DFT results

compound  space group  case  theory  remark  largest single-site spin moment (m_max) [Bohr magnetons]  experiment
NaVO2  C2/m, monoclinic  +1.5% equibiaxial strain in (001) ∥ hexagonal {0001}  PBEsol  not the ground state  1.496  unstrained NaVO2 (C2/m): ordered moment = 0.98 μB (powder, for V)
La2ScTiO6  I4/m  -  HSE06  -  0.552  -